InCdPTe (space group R3m)
functional: LDA
volume: 28.3 Å³/atom

MgCu2O4 (space group I41/a)
functional: PET-OMat-S (machine-learned potential)
volume: 9.9 Å³/atom

InLiS2 (space group P3m1)
functional: PET-MAD-S 1.6 (machine-learned potential)
volume: 20.5 Å³/atom
expt.: InLiS2 (Pna21): volume = 22.43 Å³/atom (diffraction)

CoCuAl2 (space group Cmme)
functional: MS0
volume: 12.1 Å³/atom

Au2PtPdCa4P4 (space group Imm2)
functional: PBEsol
volume: 19.9 Å³/atom

Ta3Nb5Pt2 (space group Amm2)
functional: MACE-MPA-0 (machine-learned potential)
volume: 17.6 Å³/atom

Pt5Sr (space group P6/mmm), under biaxial strain of +1.2% in the (10-10) plane
functional: WC
volume: 18.7 Å³/atom
expt.: unstrained Pt5Sr (P6/mmm): volume = 18.35 Å³/atom (diffraction)

MgGeS2 (space group P63mc)
functional: LDA
volume: 21.4 Å³/atom